With hybrid DFT (HSE06), we obtain for Al5P3AsSb (space group R3m) a lattice constant a of 3.993 Å, a lattice constant c of 49.08 Å, a density of 3.120 g/cm³, a mean distance to the nearest neighbour of 2.411 Å and a shortest distance between two atoms of 2.367 Å.

With hybrid DFT (HSE06), we obtain for a neutral I vacancy defect (site 1 of 3) in a sheet of mercuric iodide (cell size N_atoms = 24) (remark: doubtful) a work function of 4.41 eV.

With optB88-vdW, we obtain for a substitutional Nb impurity at the Pd site in kotulskite (palladium monotelluride) (space group P63/mmc) (1 out of 16) a density of states within about 0.4 eV of the Fermi level of 0.592 states/eV per atom.

Calculations on a neutral As-on-In antisite in orthorhombic ordered In0.25Ga0.75P0.25As0.75 (space group Pmm2) (pure-element reservoirs, 32-atom supercell) with vdW-DF-cx (remark: doubtful: it includes the strain energy of another functional's geometry) yield a formation energy of 1.79 eV.

With DFT-PBEsol, we obtain for Ti3Pt4Bi4 (space group I-42m) a volume of 22.5 Å³/atom.

With DFT-PBEsol, we obtain for the (11-20) surface of HfTa3C2As2 (space group P3m1) (6.6 Å film) a surface energy of 2.62 J/m2.

Calculations on the (10-10) hexagonal Mg3ZnAl3Ge2 surface (space group P-62m) (slab thickness = 11.7 Å) with DFT (r2SCAN) (remark: doubtful) yield a density of states within about 0.2 eV of the Fermi level of 0.253 states/eV per atom.

With PET-OMat-S (machine-learned potential), we obtain for a neutral Ta-on-In antisite (next to 6 In and 6 Ta) in TaNbInC (space group P-6m2) (32-atom cell, from the pure elements) a formation energy of 0.54 eV.

Calculations on Co3ZnGa2 (space group P4/mmm) with DFT-PBEsol yield a volume of 11.4 Å³/atom.

With PBEsol+SOC, we obtain for the (100) tetragonal SrCo2PAs surface (space group I4mm) (slab thickness = 3.8 Å) a surface energy of 1.31 J/m2.

With r²SCAN+rVV10, we obtain for the (010) surface of Sc6NiGa5 (space group Cmmm) (6.9 Å film) a density of states within about 0.2 eV of the Fermi level of 0.768 states/eV per atom.

With hybrid DFT (HSE06), we obtain for triclinic NiSe2V2O10 (space group P-1) a calculated widest gap near the Fermi level of 2.708 eV, a calculated gap between filled and empty levels of 2.708 eV and a largest spin moment on one atom of 1.719 μB.

Calculations on monoclinic TiZr2TaSe8 (space group C2/m) with DFT (r2SCAN) yield a density of states within about 0.4 eV of the Fermi level of 0.356 states/eV per atom.

With DFT (r2SCAN), we obtain for the (0001) rhombohedral Rh3Ga2Al2 surface (space group R-3m) (slab thickness = 6.7 Å) a surface energy of 1.31 J/m2.

Calculations on a substitutional Br impurity at the O site in tetragonal Ba2OTe (space group P4/nmm) (1 out of 8) with SevenNet-0 (machine-learned potential) yield a substitution energy of 1.76 eV.

Calculations on a substitutional Ba impurity at the La site (next to 4 Ag and 8 Si) in orthorhombic La2AgSi3 (space group Fmmm) (1 out of 8) with DFT (r2SCAN) yield a substitution energy of 1.06 eV.

With DFT (r2SCAN), we obtain for a neutral Pt-on-Si antisite (site 2 of 2) in LaThPt4Si4 (space group C2/m) (30-atom cell) a mean outward shift of the defect site's first shell of neighbours of 0.195 Å and a largest shift of a host atom of 0.244 Å.

Calculations on the (100) surface of Ni3Al (space group Pmmn) (8.1 Å film) with SCAN+rVV10 yield a calculated band gap of 0.00 eV. When bulk Ni3Al (Cu3Au type, Pm-3m) is measured, the band gap is 0 eV (a metal, no gap).

With HISS+SOC, we obtain for a sheet of BiSbSe2Te (space group P21/m) (2 layers) a calculated band gap of 0.72 eV. Measurements on bulk BiSbSe2Te (tetradymite solid solution, R-3m) find a band gap of 0.3 eV (77 K, scanning tunneling spectroscopy).

With WC, we obtain for the (100) tetragonal Co2PtNi surface (space group I4/mmm) (slab thickness = 7.2 Å) (remark: doubtful: it includes the strain energy of another functional's geometry) a surface energy of 2.84 J/m2.

Calculations on triclinic WMo4Ni (space group P-1) with EAM (force field) yield a bulk modulus of 227 GPa.

Calculations on a neutral Ti vacancy in Ti2TaMo2 (space group R-3m) (35-atom cell) with DFT (r2SCAN) yield a density of states within about 0.4 eV of the Fermi level of 1.021 states/eV per atom.

With DFT (r2SCAN), we obtain for the (010) orthorhombic Cr4Ni surface (space group Fmmm) (slab thickness = 5.8 Å) (remark: doubtful) a magnetic moment of 0.03 μB/atom.

With DFT (r2SCAN), we obtain for a substitutional O impurity at the C site (site 1 of 2) in rhombohedral Hf8C4N (space group R-3m) (1 out of 8) a lattice constant a of 6.506 Å, a lattice constant c of 15.80 Å, a mean distance from the doped site to its 6 nearest neighbours of 2.326 Å and a change in volume per atom of -0.932 %.